At the hybrid DFT (HSE06) level, Mg3ZnAg2F10 (Cm) shows a cell volume per atom of 12.9 Å3/atom.
At the DFT (PBEsol) level, HgTl₄S₂ (P-1) (remark: doubtful: it relaxed to a cell whose proportions differ from the given one's by over 8%) shows a cell volume per atom of 30.5 Å3/atom.
According to DFT (PBEsol), TiAuIn (Cmcm) has a cell volume per atom of 18.0 Å3/atom.
When BiInO3 (Pna21) is measured, the volume is 13.99 Å³/atom (diffraction). At the r2SCAN+rVV10 level, BiInO3 (Pna21) shows a cell volume per atom of 13.9 Å3/atom.
At the HSE06+D3 level, Sn₂PtS₆ (R-3) shows a cell volume per atom of 22.0 Å3/atom.
At the rigid-ion Morse (force field) level, Sc₂SiGeO₇ (Imma) shows a cell volume per atom of 10.1 Å3/atom.
At the DFT (PBEsol) level, Ta₅Cu (P-1) shows a cell volume per atom of 16.8 Å3/atom.
At the PET-OMat-S (machine-learned potential) level, La2RuIr3 (P63/mmc) shows a cell volume per atom of 19.2 Å3/atom.
At the hybrid DFT (HSE06) level, AgRh₃Ni₄Pt (Cm) (remark: doubtful: the cell isn't fully relaxed) shows a cell volume per atom of 13.6 Å3/atom.
At the hybrid DFT (HSE06) level, Cs₂PbCl₂Br₂ (I4/mmm) shows a cell volume per atom of 42.2 Å3/atom.
At the hybrid DFT (HSE06) level, CaMg₂CdSe₄ (I4/mmm) shows a cell volume per atom of 22.7 Å3/atom.
According to DFT (PBEsol), Mg2HfZrSb4 (P2/m) has a cell volume per atom of 24.9 Å3/atom.
At the DFT (PBEsol) level, NiCu₂Si (I-4m2) shows a cell volume per atom of 11.1 Å3/atom.
At the BEEF-vdW level, Mo₁₂NiPtGa₂ (Fm-3) shows a cell volume per atom of 15.3 Å3/atom.
At the rVV10 level, ZrMo₂Se₄Te₂ (Cm) shows a cell volume per atom of 24.4 Å3/atom.
At the DFT (PBEsol) level, AgSnCrSe₃ (Cmcm) shows a cell volume per atom of 22.6 Å3/atom.
At the SevenNet-l3i5 (machine-learned potential) level, Bi₂O₂Te (I4/mmm) shows a cell volume per atom of 20.8 Å3/atom.
Experiment gives LiTaO3 (R3c) a volume of 10.57 Å³/atom (293 K, diffraction). At the r2SCAN50 level, LiNbO3-type LiTaO₃ shows a cell volume per atom of 10.2 Å3/atom.
As measured, Pd (Fm-3m) has a volume of 14.75 Å³/atom (diffraction). At the DFT (PBEsol) level, hcp Pd (P63/mmc) shows a cell volume per atom of 14.6 Å3/atom.
According to PET-OMat-S (machine-learned potential), Mn₇As₄ (P-6m2) has a cell volume per atom of 14.0 Å3/atom.
At the rev-vdW-DF2 level, Si5C3 (I-42m) shows a cell volume per atom of 12.5 Å3/atom.
According to DFT (PBEsol), ThCuPO (P4/nmm) has a cell volume per atom of 15.2 Å3/atom.
According to DFT (r2SCAN), ordered Mo₀.₅W₀.₅Fe₃Si₂ (I4/mmm) has a cell volume per atom of 11.0 Å3/atom.
At the HSE06+D3(BJ) level, ordered Nb₂Se₀.₇₅S₀.₂₅ (I4mm) shows a cell volume per atom of 16.9 Å3/atom.